intermetallic TaIrRhZn [I-4m2] by LAK -> volume 15.2 Å³/atom
MgZn2In2O6 [R3m], -1% biaxial strain in the (11-20) plane by r2SCAN meta-GGA (remark: without LO-TO splitting) -> highest zone-center phonon 716 cm-1
ordered Zn₀.₇₅Cd₀.₂₅S [Pm-3m] by r2SCAN meta-GGA -> density of states within about 0.4 eV of the Fermi level 0.130 states/eV per atom, highest zone-centre vibration of the computed cell 315.3 cm⁻¹
cesium rhodium fluoride (Cs₃RhF₆) [R-3] by PET-MAD-S 1.6 (machine-learned potential) -> shear modulus (Hill average) 9.11 GPa, Young's modulus (Hill average) 25.16 GPa, elastic constant C11 47.74 GPa, elastic constant C12 31.69 GPa, elastic constant C13 27.25 GPa, elastic constant C33 47.79 GPa
magnesium oxide (MgO) [P4₂/mnm] by DFT (PBEsol) -> lowest optical phonon at the zone centre (negative if imaginary) 103.5 cm⁻¹, mean lattice thermal conductivity at 300 K 71.03 W/(m K), lattice thermal conductivity across the c axis at 300 K 63.94 W/(m K), lattice thermal conductivity along the c axis at 300 K 85.19 W/(m K), mean lattice thermal conductivity at 300 K with a single isotope of each element 76.78 W/(m K) [lab value: MgO (Fm-3m): thermal conductivity 42 W/(m K) (298 K), thermal conductivity 40 W/(m K) (ceramic, 293 K, dense), thermal conductivity 60 W/(m K) (295 K)]
La2AuAg3 [Pmm2] by DFT (PBEsol) -> elastic Debye temperature 171.9 K
VMnGa [I4mm] by r2SCAN meta-GGA -> density of states within about 0.2 eV of the Fermi level 0.971 states/eV per atom, mean Fermi velocity 2.359 10⁵ m/s
cubic AlN [F-43m], -1.5% strain applied along the [111] axis by r2SCAN meta-GGA -> lattice constant a 4.352 Å, density 3.304 g/cm³, mean distance to the nearest neighbour 1.875 Å, shortest distance from Al to its first shell of neighbours 1.875 Å, longest distance from Al to its first shell of neighbours 1.888 Å, mean transverse strain 0.227 % [lab value: unstrained AlN (phase not stated): density 3.26 g/cm³ (298 K, hexagonal); unstrained AlN (zincblende, F-43m): a = 4.38 Å (metastable polytype)]
copper hafnium antimonide (CuHf₂Sb₃) [P-4m2] by DFT (PBEsol) -> volume 21.0 Å³/atom [lab value: volume 22.03 Å³/atom (diffraction)]
ZrRhCuSi2 [I-4m2] by r2SCAN meta-GGA -> volume 14.7 Å³/atom
strontium palladium phosphide (SrPdP) [P-6m2] by SevenNet-0 (machine-learned potential) -> shear modulus (Hill average) 19.70 GPa, Young's modulus (Hill average) 54.21 GPa, elastic constant C11 116.1 GPa, elastic constant C12 76.66 GPa, elastic constant C13 47.44 GPa, elastic constant C33 94.89 GPa
hafnium molybdenum carbide (Hf₃MoC₄) [Cmmm] by DFT (PBEsol) -> density of states within about 0.2 eV of the Fermi level 0.365 states/eV per atom, shear modulus (Hill average) 202.0 GPa, Young's modulus (Hill average) 487.0 GPa, Poisson's ratio (Hill average) 0.205, longitudinal speed of sound in a polycrystal 6.693 km/s, transverse speed of sound in a polycrystal 4.075 km/s
intermetallic TiNbAl₂ [P4/mmm] by RPA@r²SCAN -> formation energy -0.39 eV/atom
ordered Zn₀.₈Hg₀.₂S [R3m] by r2SCAN meta-GGA -> electron effective mass 0.18 m_e
PtGe2 [Pnnm], -2% biaxial strain in the (001) plane by PET-OMAD-S (machine-learned potential) -> volume 17.4 Å³/atom [lab value: unstrained PtGe2 (Pnnm): volume 17.39 Å³/atom (diffraction)]
Nb2AsP [R3m] by DFT (PBEsol) -> elastic constant C13 163.6 GPa, elastic constant C33 255.6 GPa, elastic constant C44 122.1 GPa, Drude plasma energy (mean over directions) 5.445 eV, Drude plasma energy (in the basal plane) 5.014 eV, resistivity times mean free path, ρλ (mean over directions) 8.585 10⁻¹⁶ Ω m²
ordered Zn₀.₂Cd₀.₈S₀.₄Se₀.₆ [R3m] by DFT (PBEsol) -> theoretical band gap 0.51 eV
ordered Hf₀.₅Zr₀.₅In₀.₅Ga₀.₅ [P4mm] by r2SCAN meta-GGA -> density of states within about 0.2 eV of the Fermi level 0.606 states/eV per atom, mean Fermi velocity 4.560 10⁵ m/s, Drude plasma energy (mean over directions) 4.750 eV, Drude plasma energy (in the basal plane) 5.426 eV, Drude plasma energy (along c) 2.970 eV, resistivity times mean free path, ρλ (mean over directions) 13.23 10⁻¹⁶ Ω m²
TiSiO4 [C2221] by rigid-ion Morse (force field) -> lowest optical phonon at the zone centre (negative if imaginary) 30.82 cm⁻¹
intermetallic FePd₃ [I4/mmm] by HISS -> lowest optical phonon at the zone centre (negative if imaginary) 141.7 cm⁻¹
intermetallic VMo [Imma] by DFT-LDA -> density of states within about 0.2 eV of the Fermi level 0.727 states/eV per atom, mean Fermi velocity 5.053 10⁵ m/s
zirconium niobium ruthenium carbide (ZrNbRuC) [P6₃mc] by r2SCAN meta-GGA -> volume 14.6 Å³/atom
scandium nitride (Sc₄N₃) [Pm-3m] by SCAN+rVV10 -> formation energy -1.89 eV/atom
Br1 Cl1 H2 Na4 O2 [Pm] by SevenNet-l3i5 (machine-learned potential) -> volume 16.9 Å³/atom
S1 Se3 Ta1 W1 [Pm], under biaxial strain of -0.75% in the (001) plane by rVV10 -> volume 21.0 Å³/atom
rutile SnO₂ [P4₂/mnm], at p = 10 GPa by DFT (PBEsol) -> lowest optical phonon at the zone centre (negative if imaginary) 40.40 cm⁻¹
Al1 H1 K1 Sb1 [R3m] by WC -> volume 25.7 Å³/atom
platinum cobalt germanide (PtCo₃Ge₂) [P4mm] by DFT (PBEsol) -> magnetic moment 0.43 μB/atom
PbMg4S3Se2 [C2/m] by SOGGA -> volume 20.0 Å³/atom
potassium tantalum fluoride (KTaF₆) [R-3] by rev-vdW-DF2 -> theoretical smallest direct gap 6.614 eV
Al6P2AsSb3 [P3m1], +1.5% biaxial strain in the (11-20) plane by DFT (PBEsol) -> volume 25.5 Å³/atom
ordered Ca₃In₀.₅Ga₀.₅O [Fm-3m], at p = 4 GPa by HSE06 hybrid DFT -> density of states within about 0.2 eV of the Fermi level 0.581 states/eV per atom